half-Heusler HfCoBi by r2SCAN+rVV10 → directionally averaged hole effective mass (harmonic mean) 0.370 m₀
rhombohedral Sr2Rh3Al (space group R-3m, No. 166) by optB88-vdW → average DOS within approximately ±0.2 eV of the Fermi level 0.455 states/eV per atom
monoclinic AlInSi2O7 (space group C2, No. 5) by HSE06+BSE → binding energy Eb of the lowest-energy direct exciton 0.563 eV, energy of the lowest optically active exciton 4.925 eV, index of refraction n at a wavelength of 589 nm accounting for electron-hole attraction 1.829
rhombohedral Lu2YAlO6 (space group R-3, No. 148) by DFT-PBEsol → electron effective mass 0.45 m₀
Sc2AlP (space group Cmcm) by DFT (r2SCAN) → lowest ω_opt(Γ) (< 0 if imaginary) 85.08 cm^-1
rhombohedral KInS2 (space group R-3m, No. 166) by SCAN (remark: doubtful: it includes the strain energy of another functional's geometry) → formation energy from the elements -1.15 eV/atom
trigonal BaZnO2 (space group P3_121, No. 152), uniaxial [0001] strain of -1.2% by DFT (r2SCAN) → lattice parameter along the a axis 5.903 Å, lattice parameter c 6.648 Å, D_calc 5.828 g/cm^3, avg. NN distance rNN 2.105 Å, d_min(Zn–first shell) 1.919 Å, d_max from Zn to its first coordination shell 2.020 Å [experiment: unstrained BaZnO2 (P3121): a = 5.886, c = 6.734 Å (diffraction)]
trigonal Zn2GaAl2 (space group P-3m1, No. 164) by DFT (r2SCAN) → D_calc 4.849 g/cm^3, avg. NN distance rNN 2.600 Å, lattice parameter along the a axis 4.180 Å, lattice parameter c 5.757 Å, mean Zn-site bond distance (CN = 11) 2.844 Å
tetragonal XeF2 (space group I4/mmm, No. 139) by r2SCAN+D3(BJ) → mean atomic volume 20.9 Å³ per atom
cubic ZrAuGa (space group F-43m, No. 216) by DFT (LDA) → electron effective mass 0.37 m₀
Rb2MgThSe4 (space group P2/m) by DFT (r2SCAN) → lowest ω_opt(Γ) (< 0 if imaginary) 53.95 cm^-1, mean high-frequency relative permittivity 4.785, static refractive index n(0) averaged over directions 2.187
tetragonal ordered Ga0.5Al0.5P (space group I-42d, No. 122) by rSCAN → total energy with respect to the R3m structure 0.30 meV/atom